Calculated properties

| Compound | Space group | Case | Theory | Remark | Volume per atom [Å³ per atom] | lab value |
|---|---|---|---|---|---|---|
| ordered Zn0.5Cd0.5S | Pmc21 | - | r²SCAN+D3(BJ)-ATM | - | 22.1 | - |
| TaIr3Al2 | P4/mmm | - | revTPSS | - | 14.1 | - |
| Ag6N2O6SeS | R3 | - | r²SCAN+rVV10 | - | 14.1 | - |
| Mg2CdZnO4 | R3m | - | DFT-r2SCAN | - | 10.3 | - |
| Zn4OTe3 | P-43m | +3% biaxial strain in the (001) plane | AM05 | - | 23.7 | - |
| KCuCl2 | I-42d | - | HSE12+SOC | - | 25.5 | - |
| Mn2InC2 | Cmmm | - | BEEF-vdW | not the ground state | 12.2 | - |
| Mg2Si2PSbAs2 | C2 | - | DFT (LDA) | - | 23.9 | - |
| SnSi4GeC4 | Cm | - | DFT-PBEsol | - | 13.0 | - |
| ordered Cd0.25Zn0.75S | R3m | at 3 GPa | OFR2 | - | 19.8 | - |
| ZnTe | F-43m | -0.5% biaxial strain in the (001) plane | PET-MAD-S 1.6 (machine-learned potential) | - | 28.4 | unstrained ZnTe (F-43m): volume 28.08 Å³/atom (diffraction) |
| Ti4IrRh | P4/mmm | - | DFT-HSE06 | - | 15.1 | - |
| ZrV4W | F-43m | at 3 GPa | optB88-vdW | - | 15.0 | - |
| HfVAl2 | P4/mmm | - | DFT-HSE06 | - | 16.3 | - |
| Sn2Ge3SiN8 | R3m | +1.5% uniaxial strain along [0001] | PET-OMat-S (machine-learned potential) | - | 11.2 | - |
| Y3Ru2Au | P4/mmm | - | r²SCAN+SOC | - | 20.6 | - |
| BaSr3Cu2O4Se2 | I4mm | - | DFT-r2SCAN | - | 18.3 | - |
| Ca4NBiTe | Cmcm | - | DFT-r2SCAN | - | 26.5 | - |
| Ba2MnZn2As2O2 | I4/mmm | +1% biaxial strain in the (001) plane | DFT-HSE06 | - | 19.8 | - |
| BaMg2ZnGa | I4mm | - | r²SCAN+D3(BJ)-ATM | - | 25.4 | - |
| TiSi3C4 | Amm2 | - | PET-OMat-S (machine-learned potential) | - | 11.2 | - |
| CsRhF6 | R-3 | - | SevenNet-0 (machine-learned potential) | - | 18.8 | - |
| ordered SnS1.5Te0.5 | P-3m1 | +1% biaxial strain in the (0001) plane | BEEF-vdW | - | 28.5 | - |
| Ag3Au3O4 | R-3m | - | SCAN+rVV10 | - | 15.9 | - |
| Ba4Y3LuO10 | Cm | -1% biaxial strain in the (010) plane | DFT-r2SCAN | - | 18.2 | - |
| IrAsTe | P213 | - | LAK | - | 20.6 | - |
| Sc3BiSeTe5 | Cm | -2% biaxial strain in the (100) plane | rVV10 | - | 30.3 | - |
| Cu2SbTe | Amm2 | - | OFR2 | - | 20.6 | - |
| ordered Ba0.5Ca1.5La | P4/mmm | - | DFT-r2SCAN | - | 44.5 | - |
| MgCdSTe | P3m1 | - | PBEsol+D3(BJ) | - | 27.6 | - |
| LaPtAsO | P4/nmm | - | DFT-r2SCAN | - | 18.8 | - |
| Ti4Bi2SbAs5 | Pm | - | DFT-r2SCAN | - | 19.4 | - |